Formula  Space group  Case  Method  Remark  Mean atomic volume [Å³/atom]  expt.
CoCO3  R-3c  +1.5% uniaxial strain along [0001]  r²SCAN  -  9.3  unstrained CoCO3 (R-3c): volume = 9.39 Å³/atom (diffraction)
TiZrS4  P-4m2  at 4 GPa  GFN1-xTB (tight binding)  -  17.8  -
ScAlBN3  P3m1  -  GGA-PBE  -  10.4  -
Al3ScO6  Cm  -  TPSS  -  10.4  -
cubic double perovskite MoCaBa2O6  -  -  DFT-LDA  -  14.1  volume = 14.71 Å³/atom (diffraction)
sulphur (S)  P3_221  -  PBE+D3(BJ)  doubtful  23.3  S (Fddd): volume = 26.15 Å³/atom (293 K, diffraction)
rammelsbergite (NiAs2)  Pnnm  -  PET-OMat-S (machine-learned potential)  -  16.6  volume = 16.29 Å³/atom (diffraction)
W4SSe7  P3m1  biaxially strained by +0.8% in the (0001) plane  GFN1-xTB (tight binding)  -  18.8  -
gold monoiodide (AuI)  P4_2/ncm  -  PBE+D3(BJ)  -  31.4  volume = 32.48 Å³/atom (diffraction)
hafnia (HfO2)  Pca2_1  -  GGA-PBE  -  11.4  HfO2 (P21/c): volume = 11.53 Å³/atom (diffraction)
ZnMgO2  P3m1  P3m1 chemical order, 50% hetero-pairs  GGA-PBEsol  -  11.9  -
CuAlW2O8  C2/c  -  PET-OMat-S (machine-learned potential)  -  10.9  -
NbTaAg2O6  R3  -  GGA-PBEsol  -  12.0  -
TaNb3As2Sb2  Cm  -  GGA-PBE  -  19.5  -
Al2Ga2Sr  Imm2  -  PET-MAD-S 1.6 (machine-learned potential)  -  21.4  -
Ru4Pt2NiAl7  P4mm  at 8 GPa  r²SCAN  -  12.9  -
ZnCuPI  Pmm2  at 1 GPa  PET-OMat-S (machine-learned potential)  -  23.4  -
ZnGeN2  R3m  -  GGA-PBEsol  -  11.5  ZnGeN2 (Pna21): volume = 11.40 Å³/atom (diffraction)
Sb2B3N5  R3m  uniaxial strain ∥ [0001]: -1%  GGA-PBEsol  -  9.4  -
polar orthorhombic zirconium dioxide  -  biaxially strained by +2% in the (001) plane  r²SCAN  -  11.7  unstrained ZrO2 (Pca21): volume = 11.28 Å³/atom (diffraction)
InScN2  R3m  -  PET-OMat-S+D3(BJ) (machine-learned potential)  -  15.0  -
SnHfSr2O6  P4/mmm  -  PET-OMat-S (machine-learned potential)  -  14.0  -
ZrHfN2  P-6m2  uniaxial strain ∥ [1-100]: -2.25%  PET-OMAD-S (machine-learned potential)  -  11.4  -
ScAgSb2O7  I-4m2  at 2.5 GPa  SevenNet-l3i5 (machine-learned potential)  -  14.0  -